First-principles data

With r²SCAN+rVV10, we obtain for PbTm2Se4 (lead thulium selenide) (Pnma) a Bader partial charge averaged over Pb sites of 1.06 e, a Bader partial charge averaged over Tm sites of 1.91 e and a Bader partial charge averaged over Se sites of -1.22 e.
Calculations on the lanthanum zinc titanium oxide LaZn$_{3}$Ti$_{4}$O$_{12}$ (Im$\bar{3}$) with r²SCAN+U yield a logarithmic derivative of the magnetic moment with respect to volume of 0.59 and a hydrostatic bulk modulus of 218 GPa.
With r²SCAN, we obtain for the cesium thorium molybdenum oxide Cs$_{2}$ThMo$_{3}$O$_{12}$ (Pnnm) an average volume per atom of 19.4 A^3/atom. In the lab, Cs2ThMo3O12 (Pnnm) shows a volume of 19.08 Å³/atom (293 K, diffraction).
With r²SCAN with spin–orbit coupling, we obtain for the lithium silver strontium chloride LiAgSrCl$_{4}$ (Imma) a r2SCAN+SOC band gap of 3.67 eV.
Calculations on VCrMn2 (Fm-3m) with r²SCAN yield a Bader partial charge averaged over V sites of 0.57 e, a Bader partial charge averaged over Cr sites of 0.11 e and a Bader partial charge averaged over Mn sites of -0.34 e.
Calculations on AgGa$_{5}$ intermetallic (Cmmm) with r²SCAN yield a C$_{abs}$/V of a small sphere in water (400–700 nm) of 3.4 μm²/μm³ and a C$_{abs}$/V of a small sphere in water (700–1350 nm) of 0.97 μm²/μm³.
Calculations on Ba$_{4}$GaSbO$_{8}$ (Cmmm) with HSE06 yield a theoretical E$_{g}$^dir of 4.34 eV, a theoretical E$_{g}$ (with SOC) of 4.34 eV and a theoretical lowest direct bandgap including spin-orbit interaction of 4.34 eV.
Calculations on the calcium plutonium titanium oxide CaPuTiO$_{6}$ (P$\bar{3}$1c) with r²SCAN yield an effective density of states at the valence band edge at 300 K of 1.2e+21 cm^-3, a separation of the two highest valence bands in the VBM spin channel of 0.00 eV and an energy spacing ΔE between the α- and β-spin valence-band tops of 1.12 eV.
With r²SCAN, we obtain for lithium gallosilicate bromide sodalite (Li$_{4}$Ga$_{3}$Si$_{3}$O$_{12}$Br) an average Bader volume per Li atom of 3.5 Å³, an average Bader volume per Ga atom of 8.7 Å³, an average Bader volume per Si atom of 2.8 Å³, an average Bader volume per O atom of 17.8 Å³ and an average Bader volume per Br atom of 50.5 Å³.
Calculations on the francium potassium hydride FrKH$_{2}$ (R$\bar{3}$m) with r²SCAN+rVV10 yield an average Bader volume per Fr atom of 44.3 Å³, an average Bader volume per K atom of 24.6 Å³ and an average Bader volume per H atom of 20.2 Å³.
Calculations on the strontium aluminum technetium oxide SrAlTcO$_{5}$ (C2/c) with HSE06 yield a theoretical band gap of 1.27 eV.
Calculations on SrPt4Ga6 (P-6m2) with r²SCAN yield a main component V$_{zz}$ of the EFG tensor at Sr of -4.07 ×10²¹ V/m², a Sr quadrupolar asymmetry parameter η$_{Q}$ of 0.00, a Sr NQCC (absolute value) of 30.0 MHz and a Sr NQR frequency ν$_{NQR}$ (highest line) of 5.00 MHz.
With r²SCAN, we obtain for Pd$_{5}$GeAs (P4/mmm) a ΔE$_{f}$ of -0.38 eV per atom.
Calculations on Li4NiSi2O7 (P1) with r²SCAN+U yield a m$_{h}$* at 7° from [10$\bar{1}$] of 6.3 mₑ and a hole eff. mass (27° from a) of 22 mₑ.
Calculations on Y2Cu7In3 (P2/m) with r²SCAN yield a worst-axis resistivity scaling figure of merit ρ$_{0}$ × λ of 17.2 ×10⁻¹⁶ Ω m².
Calculations on NiIr$_{4}$ZnGa$_{2}$ intermetallic (P4/mmm) with r²SCAN yield a Bader partial charge averaged over Ni sites of 0.44 e, a Bader partial charge averaged over Ir sites of -0.71 e, a Bader partial charge averaged over Zn sites of 0.66 e and a Bader partial charge averaged over Ga sites of 0.86 e.